Crystal  Symmetry  System  Method  Remark  Result  observed
Zn8S5Se3  #156  -  DFT (PBEsol)  -  enthalpy of formation -0.76 eV per atom  -
Ge3N4 (germanium nitride)  #220  substitutional C on the N site, 1 in 16  DFT (PBE)  -  cell spin magnetic moment 1 μB; largest atomic spin magnetic moment 0.238 μB  -
WNbTa4CN5  #6  -  DFT (PBEsol)  -  V/N 11.2 A^3/atom  -
Al2Ga (100)  #12  14.0 Å film  DFT (PBEsol)  -  mean distance to the closest neighbouring atom 2.830 angstrom; slab thickness d between the centres of the outermost atoms 11.87 angstrom; shortest interatomic distance d_min 2.827 angstrom  -
B2 ruthenium aluminide (110)  #221  10.5 Å film  DFT (PBE)  -  workfunction 4.72 eV  -
In6PSb5  P-3m1  (10-10) surface, 3.7 Å film  r2SCAN meta-GGA  -  workfunction 4.43 eV  -
ε-iron monosilicide  -  -  AM05  doubtful: it includes the strain energy of another functional's geometry  enthalpy of formation -0.69 eV per atom  formation enthalpy -76.9 kJ/mol (298 K)
CeAuSn  P63mc  -  DFT (PBE)  -  lattice parameter a 4.800 angstrom; cell length c 7.642 angstrom  a = 4.727, c = 7.716 Å (diffraction)
TaPO  P21/c  (010) surface, 8.5 Å film  DFT (PBE)  -  mean distance to the closest neighbouring atom 2.077 angstrom; slab thickness d between the centres of the outermost atoms 7.458 angstrom; shortest interatomic distance d_min 1.865 angstrom  -
ReTa (100)  #65  9.4 Å film  r2SCAN+SOC  -  computed energy gap 0.00 eV  -
Ti3HfO8  #38  -  DFT (PBEsol)  -  mass density 5.692 g/cm3; mean distance to the closest neighbouring atom 1.882 angstrom; lattice parameter a 3.722 angstrom; length of lattice vector b 6.248 angstrom; average bond length from Ti to its 4 closest atoms 1.899 angstrom  -
Sn3Ge3N8  #174  neutral Ge-on-Sn antisite defect, 28-atom cell, from the pure elements  PET-OMat-S (machine-learned potential)  -  E_form -0.80 eV  -
YRbOS  #25  substitutional P on the S site, 1 in 8  MACE-MPA-0 (machine-learned potential)  -  energy of substitution 2.61 eV  -
Al2RhIr  #123  neutral Ir vacancy, 32-atom cell  r2SCAN meta-GGA  -  average DOS within approximately ±0.4 eV of the Fermi level 0.231 states/eV per atom  -
TaSi3C4  P3m1  -  PET-OMat-S (machine-learned potential)  -  V/N 11.4 A^3/atom  -
ZrMgSb2 (11-20)  #166  8.1 Å film  DFT (PBEsol)  -  mean distance to the closest neighbouring atom 2.852 angstrom; slab thickness d between the centres of the outermost atoms 6.766 angstrom; shortest interatomic distance d_min 2.801 angstrom  -
MoWS2Se2  #156  neutral S-on-W antisite defect, 24-atom cell, from the pure elements  SevenNet-0+D3(BJ) (machine-learned potential)  -  E_form 3.90 eV  -
BaSrTi2O6 (BST50)  #225  -  DFT (PBEsol)  -  Voigt–Reuss–Hill shear modulus 117.4 GPa; Young's modulus (Voigt–Reuss–Hill average) 290.2 GPa; Poisson's ratio (Hill) 0.236; aggregate compressional wave velocity V_P 7.727 km s⁻¹; S-wave velocity of the polycrystalline material 4.542 km s⁻¹; θ_D from the mean sound velocity 651.8 K  -
Al8In2P5Sb2As3  #8  -  r2SCAN meta-GGA  -  m_e* 0.34 mₑ  -
Li2HfF6 (lithium hexafluorohafnate)  #162  (10-10)-oriented surface, 4.3 Å film  HSE06@PBE  -  computed direct band gap 9.510 eV  -
TiZrSi4  #38  -  SevenNet-0 (machine-learned potential)  -  V/N 15.7 A^3/atom  -
HfPtSe4  P-3m1  neutral Pt-on-Se antisite (next to 3 Hf), 24-atom cell, from the pure elements  optB88-vdW  doubtful: it includes the strain energy of another functional's geometry  E_form 1.37 eV  -
GeSiO4 (010)  #14  6.6 Å film  DFT (PBE)  -  mean distance to the closest neighbouring atom 1.772 angstrom; slab thickness d between the centres of the outermost atoms 6.254 angstrom; shortest interatomic distance d_min 1.714 angstrom  -
hexagonal nickel antimonide  -  -  r2SCAN meta-GGA  -  average DOS within approximately ±0.4 eV of the Fermi level 0.506 states/eV per atom  -
BiInSb2Te6  Cm  sheet, 2 layers  PBE+D3(BJ)  -  computed energy gap 0.22 eV  -
beta-mercury sulfide (110)  -  10.4 Å film  r2SCAN meta-GGA  doubtful: it includes the strain energy of another functional's geometry  surface formation energy 0.26 J m-2  -
Ta2O5  Cmmm  Mo substituting for Ta, 1 in 8  DFT (PBEsol)  doubtful: it includes the strain energy of another functional's geometry  energy of substitution 3.66 eV  -
SrPbNiWO6  F-43m  -  SCAN  doubtful  m_e* 2.72 mₑ  -
zinc-blende gallium phosphide (110)  #216  9.7 Å film  PBEsol+D3(BJ)  -  EA 4.32 eV  electron affinity 3.74 eV ((110) face, photoemission ionisation energy less the band gap)
CoAgLaGe2 (100)  #119  4.2 Å film  DFT (PBEsol)  -  total magnetic moment per atom 0.00 Bohr magnetons per atom  -
wurtzite GeC  P63mc  (10-10) surface, 8.4 Å film, hydrogen-capped  HSE06@PBE  -  EA 1.33 eV  -
SnPbSi4C3Ge3  Cm  -  DFT-LDA  -  computed energy gap 0.00 eV  -